{"formula": "CdMgO₄Zn₂", "sg": "Cm", "case": "-2% (001) biaxial strain", "xc": "DFT-PBE", "orientationally averaged effective hole mass (harmonic average) [m₀]": 0.560, "energy relative to the unstrained structure [meV per atom]": 5.463, "mean in-plane normal stress in the tension-positive convention [GPa]": -2.979}
{"formula": "Ga₃InP₄", "sg": "R3m", "case": "+3% biaxial strain in (0001), no Poisson relaxation", "xc": "hybrid DFT (HSE06)", "calculated minimum direct band gap [eV]": 1.638}
{"formula": "CuSeTeV", "sg": "Pmm2", "xc": "MACE-MPA-0 (machine-learned potential)", "remark": "doubtful: it includes the strain energy of another functional's geometry", "ΔHf [eV/atom]": -0.3}
{"formula": "ilmenite-type MgGeO3", "sg": "R-3", "case": "at 2.5 GPa", "xc": "PBE+D3", "V/N [Å^3/atom]": 10, "experiment": "MgGeO3 (R-3) at ambient pressure: volume 9.67 Å³/atom (diffraction)"}
{"formula": "MgO₂Zn", "sg": "C2/m", "case": "under an applied pressure of 5 GPa", "xc": "DFT (r2SCAN)", "V/N [Å^3/atom]": 9}
{"formula": "fcc copper", "case": "-3% (110) biaxial strain", "xc": "GFN1-xTB (tight binding)", "energy relative to the unstrained structure [meV per atom]": 4.528, "mean in-plane normal stress in the tension-positive convention [GPa]": -2.322}
{"formula": "CN₃Nb₃Zr", "sg": "Pm", "xc": "DFT-PBEsol", "density of electronic states g(E) within roughly 0.2 eV on either side of the Fermi level [states/eV per atom]": 0.379}
{"formula": "GeN₈Si₂SnZn₄", "sg": "P1", "xc": "DFT-PBE", "calculated density [g cm⁻³]": 5.534, "avg. NN distance rNN [Å]": 1.869, "unit-cell parameter a [Å]": 5.232, "cell length b [Å]": 5.480, "c-axis length [Å]": 6.500, "mean Sn-site bond distance (CN = 4) [Å]": 2.052}
{"formula": "As₂Ga₄NP", "sg": "Ama2", "xc": "HSE06@PBE", "calculated bandgap [eV]": 1.2}
{"formula": "GeO₇Sc₂Si", "sg": "Cm", "xc": "MACE-MPA-0 (machine-learned potential)", "lowest optical phonon frequency at Γ (imaginary shown as negative) [cm⁻¹]": 91.69}
{"formula": "Ga₂NSb", "sg": "R3m", "xc": "DFT (r2SCAN)", "density of electronic states g(E) within roughly 0.2 eV on either side of the Fermi level [states/eV per atom]": 0.269}
{"formula": "In8P5As3", "sg": "Pm", "case": "+2.4% uniaxial strain along [100]", "xc": "DFT-PBE", "energy relative to the unstrained structure [meV per atom]": 4.335, "uniaxial stress (+ tensile, − compressive) [GPa]": 2.196}
{"formula": "Rh3Pb2S2", "sg": "R-3m", "xc": "DFT-PBEsol", "V/N [Å^3/atom]": 19}
{"formula": "Fe₅Mn₃V₄", "sg": "P6₃/mmc", "xc": "DFT-PBE", "V/N [Å^3/atom]": 12}
{"formula": "Al₃GaO₆", "sg": "Cm", "case": "+1% [100] uniaxial strain", "xc": "WC", "orientationally averaged effective hole mass (harmonic average) [m₀]": 4.195}
{"formula": "Cu₂HP", "sg": "P6̄m2", "case": "under an applied pressure of 6 GPa", "xc": "DFT (r2SCAN)", "V/N [Å^3/atom]": 13}